Simulation summary

Crystal, Space group, System, Functional, Result, measured
Sm2Pd4Ga3, Cmce, -, DFT (r2SCAN), phonon-limited resistivity at 300 K along the best direction in r2SCAN 87.46 μΩ cm, -
2H-copper aluminum dioxide, -, -, r2SCANh, calculated least direct gap 3.63 eV; density 5.17 g/cm³; energy above competing phases -33 meV/atom, "CuAlO2 (delafossite, R-3m): density = 5.06 g/cm³"
Li₃Nb₃TeO₁₂, R3, -, DFT (r2SCAN), "electronic permittivity 4.96; lowest optical vibration at Γ 129 cm⁻¹; highest vibration at Γ, with the longitudinal shift 915 cm⁻¹; lowest polar vibration 129 cm⁻¹; static birefringence 1.13", -
Li₃InGe, R3m, -, r2SCAN+rVV10, volume 17.0 Å³ per atom, -
Tm3Os, Pnma, -, DFT (r2SCAN), logarithmic mean energy of the phonons that couple in r2SCAN 8.8 meV; London penetration depth without defects in r2SCAN 113 nm; coherence length without defects in r2SCAN 1510 nm; product of λ and the phonons' mean square energy in r2SCAN 43 meV², -
AgCu₂PS₄, I4̄2m, -, "r2SCAN, harmonic", "lowest optical phonon at Γ (negative if imaginary) by r2SCAN 35 cm⁻¹; highest phonon at Γ without the LO shift by r2SCAN 476 cm⁻¹; lowest phonon among the waves that double the cell (negative if imaginary) by r2SCAN 42 cm⁻¹; most imaginary phonon (negative, or 0 if there is none) by r2SCAN 0 cm⁻¹; top of the phonon spectrum by r2SCAN 508 cm⁻¹; mean phonon frequency by r2SCAN 217 cm⁻¹", -
CaGd₄O₇, P1̄, -, Boltzmann equation in r2SCAN, "share of the lattice thermal conductivity that is tunnelling between modes at 300 K by the Boltzmann equation in r2SCAN 20.95 %; mean width of the phonons, as a share of their frequency, in r2SCAN at 300 K 2.7 %", -
Sc₂TiO₅, Cmc2₁, -, "HSE06, on the structure from r2SCAN", electronic permittivity in HSE06 4.03, -
Gd2Zr2O7, Fd-3m, -, hybrid DFT (HSE06), calculated least direct gap 4.79 eV; calculated band gap with spin-orbit coupling 4.69 eV; density 6.87 g/cm³; energy above competing phases 15 meV/atom, -
Zn3BeS4, I-42m, "bands: hse06, direction: fastest, kelvin: 300, field: 100, length: 50", ensemble Monte Carlo (on r2SCAN's valleys corrected by HSE06), electron mobility along the field by Monte Carlo 400 cm²/(V s), -
Y₃IrO, Cmcm, -, "the Boltzmann equation for a metal (on r2SCAN's electron-phonon coupling, with PBEsol's spin-orbit correction)", "mean free path of electrons at 300 K in r2SCAN, with any correction for spin-orbit coupling 4.0 nm; phonon-limited resistivity at 300 K 94.05 μΩ cm; resistivity at 300 K of a square wire 8 nm wide in r2SCAN, with any correction for spin-orbit coupling 79.0 μΩ cm; Drude lifetime of the electrons at 300 K in r2SCAN, with any correction for spin-orbit coupling 11.8 fs; ratio of the highest to the lowest resistivity by direction in r2SCAN, with any correction for spin-orbit coupling 4.41; phonon-limited resistivity at 300 K along the best direction in r2SCAN, with any correction for spin-orbit coupling 63.47 μΩ cm", -
Ag₂TeS₃, Cc, (021) surface, r2SCAN+rVV10, surface energy 0.40 J/m², -
molybdenum(IV) oxide (MoO₂), Pnma, -, hybrid DFT (HSE06), calculated band gap 1.76 eV, -
spinel zinc aluminum selenide, -, -, DFT (r2SCAN), volume 21.2 Å³ per atom, ZnAl2Se4 (I-4): volume = 23.58 Å³/atom (diffraction)
Cd₅TeSe₄, P3m1, -, hybrid DFT (HSE06), calculated band gap 0.86 eV, "CdSe0.8Te0.2 (alloy, P63mc): band gap = 1.56 eV (film, optical absorption)"
InAl₂N₃, Cmc2₁, -, first-order quasi-harmonic phonons in HSE06 (with r2SCAN's k-mesh correction), "volume at 300 K with vibrations by HSE06 11.90 Å³ per atom; share of the positive part of the expansion at 300 K that modes with a negative Grüneisen parameter cancel, by HSE06 2 %", -
Pb₃Ga₃SbSi₂O₁₄, P321, -, G0W0 with spin-orbit coupling, calculated band gap 4.72 eV, -
Zn₃Al₂Te₆, C2, -, hybrid DFT (HSE06), calculated band gap 2.47 eV, -
Sc₅Pt₂, C2/c, -, DFT (r2SCAN), net moment 0.00 μB per atom, -
Ti₃SiN₂, P6₃/mmc, -, "phonons alone in r2SCAN, at 300 K", "mean free path of electrons at 300 K in r2SCAN, with any correction for spin-orbit coupling 3.5 nm; phonon-limited resistivity at 300 K in r2SCAN, with any correction for spin-orbit coupling 52.74 μΩ cm", -
SrAlSi, P-6m2, -, "Meep, on r2SCAN", wire-grid extinction ratio at 365 nm 34.2 dB; wire-grid transmittance at 365 nm 64 %, -
CaCuInTe₃, P1, -, r2SCAN+rVV10, density 5.51 g/cm³; cohesive energy 3.49 eV/atom, -
MnCo₃Ge₂, P3̄m1, -, DFT (PBEsol), phonon-limited resistivity at 300 K along the best direction 12.90 μΩ cm; mean spin polarisation of a current that phonons alone scatter 100 %; size of the mean spin polarisation of a current that phonons alone scatter 100 %; largest spin polarisation along any direction of a current that phonons alone scatter 100 %, -
pyrite-type SnN₂, -, -, "HSE06 with spin-orbit coupling where it matters, at 300 K", density-of-states mass of the holes in HSE06 1.54 mₑ; density-of-states mass of the electrons in HSE06 2.57 mₑ, -